Computed values

Compound & Symmetry & System & measured & Method & Computed energy gap [eV] \\
\hline
Al$_{3}$PtMg$_{3}$Ge$_{2}$ & P-62m, No. 189 & - & - & optB88-vdW & 0.00 \\
InBr$_{3}$ & C2/m, No. 12 & atomically thin sheet, 1 layer thick & - & GW (G₀W₀@PBEsol) & 5.52 \\
Sn$_{2}$Pb$_{2}$SSe$_{3}$ (110) surface & P4mm, No. 99 & 14.9 Å thick layer & - & hybrid DFT (HSE06) & 0.63 \\
Al2SSe2 & Imm2 & - & - & hybrid DFT (HSE06) & 3.29 \\
CuHf$_{2}$Ge (010) surface & P2$_{1}$/m, No. 11 & 5.6 Å thick layer & - & r²SCAN+D3(BJ)-ATM & 0.00 \\
Ga$_{3}$Ni$_{2}$Ca$_{3}$ (010) surface & C2/m, No. 12 & 10.2 Å thick layer & - & hybrid DFT (HSE06) & 0.00 \\
Al$_{2}$InP$_{2}$Sb & Imm2, No. 44 & - & - & hybrid DFT (HSE06) & 1.18 \\
Pt$_{2}$NbSe$_{2}$STe$_{3}$ & Cm, No. 8 & - & - & rev-vdW-DF2 & 0.00 \\
Mo$_{4}$VTa$_{5}$ & P4/mmm, No. 123 & - & - & hybrid DFT (HSE06) & 0.00 \\
Al$_{9}$WTi$_{2}$ & Fmmm, No. 69 & - & - & hybrid DFT (HSE06) & 0.00 \\
Ta8Zn & I4/mmm & - & - & hybrid DFT (HSE06) & 0.00 \\
VFeGa & - & (110) film, about 10 Å thick, with In for the outermost Ga & - & DFT (PBEsol) & 0.00 \\
Cs5AuAs2 & R-3m & - & - & DFT (r2SCAN) & 1.09 \\
CuHg2InSe4 & Cm & (010) surface, 8.4 Å film & - & hybrid DFT (HSE06) & 1.46 \\
SnRu$_{2}$Mg$_{2}$ & - & (100) thin film, ~10 Å thick, indexed on the ordered crystal's axes, outermost Mg replaced by Zn & - & HISS & 0.00 \\
LaHfAs2 & R-3m & - & - & sX-LDA & 0.00 \\
Co$_{2}$Sc$_{2}$Mg$_{3}$ & P2/m, No. 10 & - & - & HSEsol+SOC & 0.00 \\
Cu$_{2}$AgPd$_{3}$ & P-3m1, No. 164 & - & - & DFT (r2SCAN) & 0.00 \\
TaNb2 & I4/mmm & (001) surface, 19.7 Å film & - & hybrid DFT (HSE06) & 0.00 \\
zircon-type VYbO$_{4}$ (100) surface & - & 3.5 Å thick layer & bulk VYbO4 (I41/amd): band gap 3.79 eV (optical absorption) & hybrid DFT (HSE06) & 4.18 \\
NbFeIrAl & F-43m & (110) surface, 8.6 Å film & - & hybrid DFT (HSE06) & 0.00 \\
Pd$_{2}$V & Immm, No. 71 & - & - & hybrid DFT (HSE06) & 0.00 \\
SnNiRhLaAs & P4/nmm, No. 129 & - & - & OFR2 & 0.00 \\
PtTi (110) surface & P4/mmm, No. 123 & 9.8 Å thick layer & - & hybrid DFT (HSE06) & 0.00 \\
Ti$_{3}$HfC$_{2}$N$_{2}$ (110) surface & P4mm, No. 99 & 8.7 Å thick layer & - & r²SCAN+SOC & 0.00 \\
AlPd$_{4}$ & P2$_{1}$3, No. 198 & - & - & hybrid DFT (HSE06) & 0.00 \\
Sn$_{2}$ZnSr & P2$_{1}$/m, No. 11 & - & - & hybrid DFT (HSE06) & 0.00 \\
CuYSi$_{3}$ (110) surface & P2/m, No. 10 & 8.4 Å thick layer & - & OFR2 & 0.00 \\
double perovskite NbLa$_{2}$LiO$_{6}$ (010) surface & - & 8.6 Å thick layer & - & HISS & 5.40 \\
Cd$_{3}$Mg$_{2}$S$_{5}$ (11-20) surface & R-3m, No. 166 & 7.5 Å thick layer & - & HISS & 2.09 \\
TaZrC$_{2}$ & - & (010) thin film, thickness ~9 Å, Mo replacing the outermost Ta atoms & - & GAM & 0.00 \\
AuBa$_{2}$ (100) surface & I4/mcm, No. 140 & 11.8 Å thick layer & - & HSEsol & 0.00 \\